First-principles data

Mn3Si (Fm-3m) by r2SCAN -> volume 11.2 Å³/atom [measured: volume = 11.67 Å³/atom (diffraction)]